Calculated properties

1. In2SeS, sheet: HSE06@PBE calculated minimum direct band gap 2.340 eV
2. Li3NbS4 (space group P-43m), +2.25% biaxial strain in the (001) plane: HSE06@PBE calculated minimum direct band gap 4.346 eV
3. Mo2TlScO8 (space group P-3m1, trigonal), +2.4% uniaxial deformation along [0001]: PBEsol calculated minimum direct band gap 3.643 eV
4. In2Sc3N5 (space group I4/mmm, tetragonal), (001) in-plane biaxial strain of -2%: PBE0 calculated minimum direct band gap 2.078 eV
5. Hf2TiO6 (space group Immm), at 8 GPa: r2SCAN0 calculated minimum direct band gap 4.409 eV
6. AlInSb2 (space group P3m1, trigonal), using the GaAlSb2 cell parameters: WC calculated minimum direct band gap 0.701 eV
7. HfSi7C8 (space group P3m1): PBE calculated minimum direct band gap 1.263 eV
8. raspite (WPbO4) (space group P21/c, monoclinic), +1% uniaxial deformation along [100]: HSE06 calculated minimum direct band gap 3.693 eV [lab value: unstrained WPbO4 (P21/c): optical gap = 3.75 eV (6 K, exciton band from reflectance with Kramers-Kronig analysis)]
9. InGaPAs (space group P3m1), +2.25% uniaxial strain along [0001]: GW (G₀W₀@PBE) calculated minimum direct band gap 0.688 eV
10. GeSSe, sheet: HSE06 calculated minimum direct band gap 1.419 eV
11. rock-salt InN (space group Fm-3m), on the lattice of ScN: PBE calculated minimum direct band gap 1.844 eV [lab value: unstrained InN (wurtzite, P63mc): band gap = 0.7 eV (298 K, approximate)]
12. PbZrCa2O6 (space group P4/mmm, tetragonal): PBE calculated minimum direct band gap 2.724 eV
13. Zn5S3Se2 (space group Cm, monoclinic): HSE06+D3(BJ)-ATM calculated minimum direct band gap 2.915 eV
14. Ga4TeSeS2 (space group P3m1), -2% biaxial strain in the (0001) plane: PBE0 calculated minimum direct band gap 1.729 eV
15. HfSn2S5Se (space group P3m1, trigonal): HSE06 calculated minimum direct band gap 1.961 eV
16. ZnMgGe2O6 (space group C2/c, monoclinic): PBE+U calculated minimum direct band gap 2.726 eV